DFT results

| formula | symmetry | case | theory | remark | result | lab value |
|---|---|---|---|---|---|---|
| ZrS2 | - | sheet | DFT (LDA) | - | mean in-plane Young's modulus of the sheet 77.68 N/m | - |
| AlBNP | P3m1 | +2% biaxial strain in the (0001) plane | DFT-PBE | - | volume 12.0 Å³/atom | - |
| TaNb2N3 | P-6m2 | -1.5% biaxial strain in the (0001) plane | DFT-r2SCAN | - | volume 10.6 Å³/atom | - |
| ordered Ta0.5Nb0.5B | R-3m | - | DFT-PBEsol | - | energy of formation -0.64 eV/atom | - |
| calcia | - | - | rigid-ion Morse (force field) | - | volume 13.6 Å³/atom | volume = 13.91 Å³/atom (diffraction) |
| TiSi6C7 | R3m | -1.5% biaxial strain in the (0001) plane | GFN1-xTB (tight binding) | doubtful: the gap is so narrow that the bands may be inverted | hole mass (harmonic mean over directions) 1.395 m_e | - |
| TaCoCuAl | P4mm | - | DFT-PBE | - | lowest optical phonon at the zone centre (negative if imaginary) 129.8 cm⁻¹ | - |
| hafnium(IV) silicate | F222 | - | SevenNet-0+D3(BJ) (machine-learned potential) | - | volume 18.6 Å³/atom | HfSiO4 (I41/amd): volume = 10.73 Å³/atom (diffraction) |
| W7Cr | C2/m | - | RPBE | - | density of states within about 0.2 eV of the Fermi level 0.521 states/eV per atom | - |
| CdZn3S3Se | Cm | - | Stillinger-Weber (force field) | without LO-TO splitting | top optical phonon 449 cm-1 | - |
| molybdenum(IV) sulfide | - | two-dimensional crystal | PBE0@PBE | - | ionization energy 6.44 eV | - |
| BaTiO3 | Pm-3m | - | DFT (LDA) | - | lowest optical phonon at the zone centre (negative if imaginary) -149.0 cm⁻¹ | - |
| CaV2O6 | Fm-3m | - | HSEsol | - | calculated smallest direct gap 0.819 eV | - |
| TaRuCoAl | P4mm | - | DFT-PBEsol | - | density of states within about 0.2 eV of the Fermi level 0.568 states/eV per atom; mean Fermi velocity 3.289 10⁵ m/s | - |
| Ba4Mg2In2Si3Ge | Fmm2 | -1% uniaxial strain along [001] | PET-OMAD-S (machine-learned potential) | - | volume 29.6 Å³/atom | - |
| rhodochrosite (MnCO3) | R-3c | +1.5% shear strain between [0001] and [11-20] | SevenNet-0 (machine-learned potential) | not the ground state | energy relative to the unstrained cell 0.227 meV/atom; shear stress 0.450 GPa | - |